Simulation summary

## ordered Ca₀.₅Sr₀.₅TiO₃ (Pmm2), (001) biaxial strain, ε = -0.5%
r²SCANh results
calculated band-gap energy: 3.35 eV

## Ta₂O₅ (Cmmm)
DFT (PBEsol) results
calculated band-gap energy: 2.10 eV
expt.: Ta2O5 (Amm2): band gap = 4.0 eV (powder, diffuse reflectance)

## ordered InSe₀.₇₅S₀.₂₅ (P3m1)
GW (G0W0 from PBE) results
calculated band-gap energy: 0.96 eV

## ordered Ge₀.₂₅Si₀.₇₅ (P3m1), lattice parameters set to SnSi₃ values
DFT (PBEsol) results
calculated band-gap energy: 0.46 eV

## Al4S3Se3 (P2/m), -0.75% uniaxial strain along [100]
HSE06@PBE results
calculated band-gap energy: 1.29 eV

## ordered CdS₀.₅Se₀.₅ (Cm)
DFT (PBE) results
calculated band-gap energy: 0.71 eV

## tetragonal PbTiO₃ (P4mm), (001) biaxial strain, ε = -2%
PBE0 results
calculated band-gap energy: 3.69 eV

## GaBO₂S (Ima2)
HSE06@PBE results
calculated band-gap energy: 2.70 eV

## In₂MnF₄ (I4/mmm)
HSE06 hybrid DFT results
calculated band-gap energy: 2.50 eV

## Sr₂CaTi₃O₉ (P4/mmm), at 3 GPa
DFT (PBEsol) results
calculated band-gap energy: 1.85 eV

## CoPdSi₂ (P2₁), (001) biaxial strain, ε = -3%
revTPSS results
calculated band-gap energy: 0.00 eV

## cinnabar-type CdTe, lattice parameters set to HgTe values
DFT-LDA results
calculated band-gap energy: 0.00 eV
expt.: unstrained CdTe (F-43m): band gap = 1.44 eV (298 K)